Simulation summary

compound	space group	system	functional	remark	result	measured
CO2	-	(0001) film, about 8 Å thick, with S for the outermost O	HSE06@PBE	-	CBM depth below vacuum 3.04 eV	-
YSc2N3	#10	neutral Y monovacancy, supercell size: 24 atoms, reference: pure elements	PBEsol	-	E_form 9.34 eV	-
AlSb	F-43m	-	PET-OMAD-S+D3(BJ) (machine-learned potential)	-	atomic volume 28.2 Å³ per atom	volume = 28.86 Å³/atom (diffraction)
Cd2Zn2TeSe3	#160	-	Stillinger-Weber (force field)	-	elastic tensor component C44 24.30 GPa; highest Gamma-point phonon wavenumber of the calculated cell 311.0 1/cm; ν (Hill average) 0.293; polycrystalline longitudinal elastic wave velocity vl 4.152 km s⁻¹; polycrystalline transverse sound velocity 2.246 km s⁻¹; θD from the mean sound velocity 250.3 K	-
Si3Ge5	#215	-	PET-MAD-S 1.6 (machine-learned potential)	-	Hill shear modulus 44.96 GPa; VRH-averaged elastic modulus E 112.5 GPa; enthalpy of mixing ΔH_mix with respect to pure Fd-3m germanium and Fd-3m silicon 6.090 meV atom⁻¹; ν (Hill average) 0.251; theoretical Vickers hardness (Hv, empirical model) 6.789 GPa; polycrystalline longitudinal elastic wave velocity vl 5.628 km s⁻¹	-
Ga2AlNP2	#44	-	WC	doubtful: it includes the strain energy of another functional's geometry	heat of formation -0.42 eV atom⁻¹	-
(111) AuCu3-type ScIn3 surface	-	5.1 Å thick	PBEsol	-	surface energy 0.84 J/m^2	-
w-BN	-	-	PBE	-	heat of formation -1.16 eV atom⁻¹	formation enthalpy = -262 kJ/mol (w-BN (wurtzitic), 298 K, derived from measured w-BN to h-BN transformation enthalpy, differential scanning calorimetry)